DFT results

DFT-r2SCAN gives La5CoSn in P4/mmm a volume of 30.2 Å³ per atom. r2SCAN+rVV10 gives CsCaPSe4 in P21/m a volume of 30.3 Å³ per atom. DFT-r2SCAN gives LaRhGa4 in Pmma, No. 51 a volume of 18.9 Å³ per atom. r2SCAN+rVV10 predicts that K2Pa2NpSe6 in C2/m has a volume of 32.5 Å³ per atom. DFT-r2SCAN gives RuSbP in Pmn21 a volume of 17.9 Å³ per atom. DFT-r2SCAN predicts that Ca2Pt2As in Immm, No. 71 has a volume of 20.9 Å³ per atom. r2SCAN+rVV10 predicts that AgCdScBr6 in P-31c has a volume of 28.0 Å³ per atom. r2SCAN+rVV10 gives C2H2AgN3 in P-1, No. 2 a volume of 11.5 Å³ per atom. As measured, C2H2AgN3 (P-1) has a volume of 12.23 Å³/atom (293 K, diffraction). DFT-r2SCAN predicts that Zr6AuZn5 in Immm, No. 71 has a volume of 18.7 Å³ per atom. DFT-r2SCAN gives Sm2PdGa12 in P4/nbm, No. 125 a volume of 18.8 Å³ per atom. DFT-r2SCAN gives K3PdF6 in P21/c, No. 14 a volume of 17.1 Å³ per atom. DFT-r2SCAN gives Y2GeSi in P21/m a volume of 22.2 Å³ per atom. DFT-r2SCAN gives AcFeTh2N5 in I4/mcm, No. 140 a volume of 14.9 Å³ per atom. r2SCAN+rVV10 gives K3Ag2PdCl9 in P-3m1 a volume of 24.9 Å³ per atom. DFT-r2SCAN gives MgSnF4 in C2/c, No. 15 a volume of 13.9 Å³ per atom. DFT-r2SCAN gives Ta3VW2 in P4/mmm, No. 123 a volume of 16.7 Å³ per atom. DFT-r2SCAN gives YMg10Ag2 in Fmmm a volume of 22.1 Å³ per atom. DFT-r2SCAN predicts that La4CuAl3 in P4/mmm, No. 123 has a volume of 26.8 Å³ per atom. DFT-r2SCAN predicts that Sc4FePd3 in P4/mmm has a volume of 17.5 Å³ per atom. DFT-r2SCAN predicts that Cs3Ag2PbF9 in P-3m1 has a volume of 18.8 Å³ per atom. DFT-r2SCAN gives LaAg2Zn9 in R-3m a volume of 16.4 Å³ per atom. DFT-r2SCAN predicts that Ti3Ni12Ga in P-6m2 has a volume of 11.3 Å³ per atom. DFT-r2SCAN predicts that SrPtGaAl2 in I4mm, No. 107 has a volume of 20.3 Å³ per atom. DFT-r2SCAN gives HfRhCuIn in F-43m, No. 216 a volume of 16.5 Å³ per atom. DFT-r2SCAN gives Al8BC5 in R-3m, No. 166 a volume of 11.8 Å³ per atom. DFT-r2SCAN predicts that Li4TlBiO6 in C2 has a volume of 10.9 Å³ per atom. r2SCAN+rVV10 gives BaAu2SiS4 in I222, No. 23 a volume of 24.0 Å³ per atom. r2SCAN+rVV10 gives Zn3AsI2Cl in Pm, No. 6 a volume of 28.2 Å³ per atom. DFT-r2SCAN predicts that ScZr3O in Pm-3m, No. 221 has a volume of 18.8 Å³ per atom. r2SCAN+rVV10 predicts that Rb2HoPuTe4 in P2/m, No. 10 has a volume of 37.4 Å³ per atom. r2SCAN+rVV10 gives Cs3Pu2Cl8 in P-1, No. 2 a volume of 35.0 Å³ per atom. r2SCAN+rVV10 gives SrAl2Te2Se2 in Cccm, No. 66 a volume of 30.1 Å³ per atom.